Computed values

| compound | symmetry | case | experiment | theory | remark | calculated smallest direct gap [eV] |
|---|---|---|---|---|---|---|
| HfNF | F-43m | -1.2% uniaxial strain along [111] | - | AM05 | - | 4.131 |
| GeSi4C5 | No. 160 | - | - | DFT-PBE | - | 3.097 |
| nitratine (sodium nitrate) | No. 167 | -3% equibiaxial strain in (0001), other strain components zero | - | HSE03 | - | 5.052 |
| alpha-SnSe | Pnma | - | smallest direct gap 1.2 eV (orthorhombic, 300 K) | DFT (LDA) | - | 0.656 |
| NaLiCl2 | No. 123 | - | - | DFT-PBEsol | - | 5.435 |
| HfZr2TiO8 | No. 82 | +3% equibiaxial strain in (001), other strain components zero | - | DFT-PBEsol | - | 3.261 |
| PbFCl-type SrFBr | - | [001], [110] shear strain component = +1.8% | - | DFT-PBEsol | - | 5.007 |
| hexaindium heptasulfide (In6S7) | No. 11 | with the lattice vectors of In6Se7 | unstrained In6S7 (P21/m): band gap 0.64 eV (single crystal, electrical conductivity and Hall coefficient against temperature) | HSEsol | - | 1.179 |
| Sn2S3Te | No. 5 | - | - | GW (G₀W₀@PBE) | - | 2.493 |
| K2RbSbCl6 | No. 225 | - | - | DFT-PBEsol | - | 3.221 |
| 4H-silicon | No. 194 | - | Si (Fd-3m): smallest direct gap 3.4 eV (300 K) | DFT (LDA) | - | 1.164 |
| CuTe2Br | No. 14 | with the lattice vectors of CuTe2I | unstrained CuTe2Br (P21/c): optical gap 1.2 eV (single crystal, 298 K, spectral reflectance) | HSEsol | - | 1.462 |
| KLaHfTiO6 | No. 216 | - | - | HSE03 | - | 3.579 |
| MgSiO3 | C2/m | +3% biaxial strain in the (001) plane | unstrained MgSiO3 (enstatite, Pbca): band gap 8.8 eV (300 K, normal-incidence specular reflectance) | DFT-PBE | - | 4.311 |
| CdZnS2 | No. 156 | +1% biaxial strain parallel to (0001) | - | HSE06@PBE | - | 2.435 |
| GeSi2N4 | No. 6 | uniaxial strain ∥ [001]: -3%, transverse dimensions constant | - | GFN1-xTB (tight binding) | - | 4.383 |
| Na3LiS4 | No. 164 | - | - | vdW-DF-cx | - | 1.381 |
| lead indium tantalate (Pb2InTaO6) | No. 25 | - | - | DFT-HSE06 | - | 3.833 |
| 6H-rubidium magnesium fluoride | - | -1.2% biaxial strain parallel to (0001) | - | PBE0@PBE | - | 10.18 |
| GaAlAsSb | No. 156 | +1% biaxial strain parallel to (0001) | - | DFT (LDA) | - | 0.212 |
| Li6SbAsO8 | P2 | - | - | DFT-PBEsol | - | 3.286 |
| PbAl2ZrO6 | No. 155 | with the lattice vectors of BaAl2ZrO6 | - | DFT-PBEsol | - | 2.865 |
| SiCO4 | No. 4 | - | - | DFT-PBEsol | - | 6.245 |
| Cd2Bi2S4IBr | No. 8 | +3.6% biaxial strain parallel to (001) | - | DFT-PBEsol | - | 1.551 |
| anatase-type SnO2 | I41/amd | - | SnO2 (P42/mnm): band gap 3.6 eV (n-type) | HSE03 | - | 3.715 |
| Al3AsSb2 | No. 44 | - | - | GW (G₀W₀@PBE) | - | 1.787 |
| SnGeSSe | - | 2D sheet | - | DFT (LDA) | - | 1.186 |
| Ca2BiTaO6 | No. 25 | - | - | DFT-PBEsol | - | 2.026 |
| Mo2SeTe3 | No. 187 | -1% biaxial strain parallel to (0001) | - | HSE06@PBE | - | 1.193 |
| Hf5S6Se4 | No. 164 | P-3m1 site ordering, fraction of unlike pairs = 20% | - | DFT (LDA) | doubtful: the gap is so narrow that the bands may be crossed or inverted | 0.907 |
| WSSe | No. 187 | +0.8% biaxial strain parallel to (0001) | WSSe (alloy, P63/mmc): optical gap 1.77 eV (1 layer, micro-photoluminescence peak) | r2SCAN+D3(BJ) | doubtful: the gap is so narrow that the bands may be crossed or inverted | 0.221 |
| Zn2SSe | No. 156 | +3% biaxial strain parallel to (0001) | - | GW (G₀W₀@PBE) | - | 2.325 |